Formula & Symmetry & Case & Theory & Remark & Maximum zone-center phonon frequency (no LO-TO splitting) [cm⁻¹] & experiment \\
\hline
AgCoO2 & R-3m & +1.5% uniaxial strain along [0001], other dimensions held & CHGNet 0.3.0+D3(BJ) (machine-learned potential) & without LO-TO splitting & 458 & - \\
AlSb & F-43m & - & r²SCAN & without LO-TO splitting & 315 & highest zone-centre phonon 319 cm⁻¹ (infrared reststrahlen reflectivity) \\
CoNiSi$_{4}$ & P4/mmm & - & PET-MAD-S 1.6 (machine-learned potential) & without LO-TO splitting & 402 & - \\
Ba6AgIn & P-6m2 & - & MACE-MPA-0 (machine-learned potential) & without LO-TO splitting & 86 & - \\
Al$_{2}$O$_{2}$Se & I4/mmm & - & SevenNet-0 (machine-learned potential) & without LO-TO splitting & 713 & - \\
Na$_{6}$ZnGa$_{2}$ & R-3m & - & GGA-PBE & without LO-TO splitting & 229 & - \\
WMoS2Se2 & P-6m2 & -3.6% biaxial strain in the (0001) plane & GFN1-xTB (tight binding) & doubtful: it relaxed to a cell whose proportions differ from the given one's by over 8%; without LO-TO splitting & 459 & - \\
GePbCSn & Pmm2 & - & PET-MAD-S 1.6 (machine-learned potential) & doubtful: it relaxed to a cell whose proportions differ from the given one's by over 8%; without LO-TO splitting & 516 & - \\